Computed values

Compound & Space group & measured & Theory & Remark & Calculated E_gap [eV] \\
\hline
Cs24Pr8GaSb15O48 & P3m1 & - & hybrid DFT (HSE06) & 4f levels left out & 3.9 \\
Tl2SeS & No. 69 & - & G0W0 with spin-orbit coupling & - & 0.9 \\
Ca3GeSi2O9 & No. 2 & - & DD-r²SCANH with spin-orbit coupling & - & 8.3 \\
Ba6Si2O & No. 14 & - & evGW0 & - & 0.3 \\
Sc3IrO6 & No. 148 & - & hybrid DFT (HSE06) & - & 3.9 \\
Zn2Si2SbP3 & No. 5 & - & HSE06 with spin-orbit coupling & - & 1.5 \\
SbSiTe3 & No. 148 & band gap 0.6 eV (powder, optical absorption edge) & hybrid DFT (HSE06) & - & 1.1 \\
ZnCrO4 & No. 63 & - & DFT (r2SCAN) & - & 2.2 \\
VS & P63/mmc & - & hybrid DFT (HSE06) & - & 2.7 \\
BiSbTeSe2 & No. 160 & BiSbTeSe2 (alloy, R-3m): band gap 0.16 eV (300 K, onset of infrared transmittance) & hybrid DFT (HSE06) & - & 0.6 \\
InAsSe & No. 62 & - & hybrid DFT (HSE06) & - & 1.2 \\
Mg6Ge2Si & No. 71 & - & hybrid DFT (HSE06) & - & 0.5 \\
Ag2GeSe2S & No. 36 & - & hybrid DFT (HSE06) & - & 1.1 \\
Y3Zr(PO4)4 & P1 & - & hybrid DFT (HSE06) & - & 2.6 \\
Ba8BeSn7O16 & No. 1 & - & r²SCANh & - & 2.0 \\
KNaTeO3 & P-3 & - & DFT (r2SCAN) & - & 3.9 \\
Ca7SnGe16O40 & No. 8 & - & r²SCANh & - & 2.3 \\
Ca3GaN3 & No. 176 & - & DFT (r2SCAN) & - & 1.3 \\
CdAsP & No. 24 & - & an optimally tuned hybrid with spin-orbit coupling & - & 1.2 \\
Cu32Cd15ZnO64 & No. 82 & - & r²SCAN+U & - & 0.6 \\
Cs2HgSiTe4 & No. 121 & - & hybrid DFT (HSE06) & - & 1.6 \\
MgZn2O3 & Cmc21 & MgZn2O3 (alloy, P63mc): band gap 3.99 eV (film, optical transmission) & hybrid DFT (HSE06) & - & 3.5 \\
Cu3Au-type MnPd3 & - & - & DFT (r2SCAN) & - & 0.0 \\
Rb2Pb2Ge2O7 & No. 164 & - & DD-r²SCANH with spin-orbit coupling & - & 5.3 \\